{"formula": "GeSiCSn", "sg": "R3m", "case": "-1% biaxial strain in the (0001) plane", "xc": "DFT (PBE)", "strain normal to the (0001) plane [%]": 0.327}
{"formula": "hexagonal WS₂", "sg": "P6₃/mmc, No. 194", "case": "-1.5% uniaxial strain parallel to [11̄00]", "xc": "HSE06@PBE", "calculated band gap [eV]": 1.35, "experiment": "unstrained WS2 (2H, P63/mmc): band gap = 1.35 eV (bulk)"}
{"formula": "orthorhombic ordered Ge₀.₂₅Si₀.₇₅", "sg": "Imm2, No. 44", "xc": "Tersoff (force field)", "remark": "without LO-TO splitting", "highest zone-center phonon frequency [cm-1]": 523, "experiment": "Ge0.25Si0.75 (diamond-type random alloy, Fd-3m): highest zone-centre phonon = 502 cm⁻¹ (film, 300 K, Raman scattering)"}
{"formula": "tetragonal ordered MnS₀.₅Se₀.₅", "sg": "P4mm, No. 99", "case": "(001)-plane biaxial strain: +1.5%", "xc": "DFT-LDA", "largest spin moment on one atom [μB]": 3.729}
{"formula": "tetragonal SrNi₂As₂", "sg": "I4/mmm, No. 139", "case": "+3% biaxial strain in (001), no Poisson relaxation", "xc": "DFT (PBE)", "mean distance to the nearest neighbour [Å]": 2.606, "shortest distance from Sr to its first shell of neighbours [Å]": 3.404, "longest distance from Sr to its first shell of neighbours [Å]": 4.279}
{"formula": "Sn3N4", "sg": "I-43d", "xc": "HSE06@PBE", "calculated band gap [eV]": 1.04, "experiment": "Sn3N4 (γ, spinel, Fd-3m): band gap = 1.55 eV"}
{"formula": "Ag3LiS2", "sg": "Ibam", "xc": "DFT (PBEsol)", "volume [Å³/atom]": 20.7}
{"formula": "cubic Cs₂RuCl₆", "sg": "Fm3̄m, No. 225", "xc": "BLYP", "largest spin moment on one atom [μB]": 1.476}
{"formula": "ordered InSe₀.₇₅S₀.₂₅", "case": "atomically thin sheet", "xc": "DFT (PBEsol)", "remark": "doubtful", "hole mass (harmonic mean over directions) [m_e]": 3.910}
{"formula": "orthorhombic Mg₂H₂SnO₅", "sg": "Imm2, No. 44", "xc": "PBE+D3(BJ)", "volume [Å³/atom]": 14.1}
{"formula": "GaAs", "case": "(110)-plane biaxial strain: +1%", "xc": "GW (G0W0 from PBE)", "calculated band gap [eV]": 1.14, "experiment": "unstrained GaAs (F-43m): band gap = 1.37 eV (surface-barrier photoresponse)"}
{"formula": "tetragonal LaOBiTe₂", "sg": "P4/nmm, No. 129", "xc": "PBE+D3(BJ)", "formation energy [eV/atom]": -1.58}
{"formula": "orthorhombic FeCo₂Ni₄Au", "sg": "Pmm2, No. 25", "xc": "DFT (PBEsol)", "lattice constant a [Å]": 3.579, "lattice constant b [Å]": 3.600, "lattice constant c [Å]": 7.028, "density [g/cm³]": 11.10, "mean distance to the nearest neighbour [Å]": 2.465, "shortest distance from Ni to its first shell of neighbours [Å]": 2.432}
{"formula": "orthorhombic GeSb₂Se₂Te₂", "sg": "Imm2, No. 44", "xc": "DFT-LDA", "volume [Å³/atom]": 27.9}
{"formula": "tetragonal Li₆Se₂ClI", "sg": "P4/mmm, No. 123", "xc": "HSE06@PBE", "calculated smallest direct gap [eV]": 4.406}
{"formula": "tetragonal In₂Ga₅N₇", "sg": "I4̄m2, No. 119", "case": "(001)-plane biaxial strain: +1.6%", "xc": "DFT (PBEsol)", "lattice constant a [Å]": 3.319, "lattice constant c [Å]": 32.05, "density [g/cm³]": 6.360, "mean distance to the nearest neighbour [Å]": 1.994, "shortest distance from Ga to its first shell of neighbours [Å]": 1.967, "longest distance from Ga to its first shell of neighbours [Å]": 1.974}